Simulation summary

NaTl2BiI6 (R3), Br substituting for I (site 1 of 2), 1 in 18 by DFT-LDA => calculated maximum gap around the Fermi energy 2.141 eV, calculated highest occupied to lowest unoccupied eigenvalue gap 2.141 eV
In2Si2O7 (C2/m), Ge substituting for O (site 3 of 3), 1 in 28 by HLE16 => calculated maximum gap around the Fermi energy 1.729 eV, calculated highest occupied to lowest unoccupied eigenvalue gap 1.729 eV
Li4Ca2MgSi2N6 (C2/m) by GW (G₀W₀@HSE06) => calculated maximum gap around the Fermi energy 5.156 eV, calculated highest occupied to lowest unoccupied eigenvalue gap 5.156 eV
gallium tantalate (GaTaO4) (Cmmm) by HSE => calculated maximum gap around the Fermi energy 3.697 eV, calculated highest occupied to lowest unoccupied eigenvalue gap 3.697 eV; vs observed: GaTaO4 (P2/c): band gap = 4.61 eV (powder, diffuse reflectance)
kesterite-type copper zinc germanium sulfide by r²SCAN+rVV10 => calculated maximum gap around the Fermi energy 0.998 eV, calculated highest occupied to lowest unoccupied eigenvalue gap 0.998 eV; vs observed: band gap = 2.11 eV (10 K, optical transmission)
MgCrO4 (C2/m), N substituting for O (site 3 of 5), 1 in 32 by r²SCAN+rVV10 => calculated maximum gap around the Fermi energy 1.333 eV, calculated highest occupied to lowest unoccupied eigenvalue gap 1.333 eV
Sb2Se2Te (R-3m), Nb-for-Sb substitution (Nb_Sb), 1/14 substitution by HSE (remark: doubtful) => calculated maximum gap around the Fermi energy 0.608 eV
Ag3VTe4 (Pmn21), Ta-for-vanadium substitution (Ta_V), 1/4 substitution by HSE => calculated maximum gap around the Fermi energy 0.728 eV, calculated highest occupied to lowest unoccupied eigenvalue gap 0.728 eV